Calculated properties

1. cubic Pt-Cu compound Pt7Cu in Fm-3m: DFT-PBE volume 15.2 Å³/atom; vs measured: volume 14.77 Å³/atom (diffraction)
2. MnReCl6 in R3: r2SCAN+U volume 24.2 Å³/atom
3. SrLa3Fe4O12 in Pm: r2SCAN+U volume 12.0 Å³/atom
4. tetragonal tantalum nickel germanide (Ta4Ni5Ge5) in I-4: r2SCAN+rVV10 volume 16.0 Å³/atom
5. monoclinic ZnSrSiO4 in Cc: DFT-PBE volume 14.0 Å³/atom
6. tetragonal lanthanum manganese gallium germanide (La2Mn2GaGe3) in I-4m2: DFT (r2SCAN) volume 21.0 Å³/atom
7. triclinic MoBa3B2O9 in P1: DFT-PBE volume 17.1 Å³/atom
8. Gd3Co8B6 in Fmmm: DFT (r2SCAN) volume 11.1 Å³/atom
9. ZrZnAl2 in I4/mmm: DFT (r2SCAN) volume 17.0 Å³/atom
10. cubic actinium rhodium telluride (AcRhTe) in F-43m: DFT (r2SCAN) volume 27.7 Å³/atom
11. orthorhombic nickel palladium telluride (NiPdTe) in Pnma: DFT (r2SCAN) volume 16.6 Å³/atom
12. Sr3Ni2O5F2 in I4/mmm: DFT (r2SCAN) volume 12.7 Å³/atom
13. GdCo4ZnSi3 in I4mm: DFT (r2SCAN) volume 12.9 Å³/atom
14. tetragonal potassium cobalt iron oxide (K4Co3FeO8) in P4mm: r2SCAN+U volume 14.4 Å³/atom
15. orthorhombic Gd2Si2B in Cmcm: DFT (r2SCAN) volume 21.2 Å³/atom
16. Ta4WOsB4 in P4/mnc: DFT-PBE volume 12.1 Å³/atom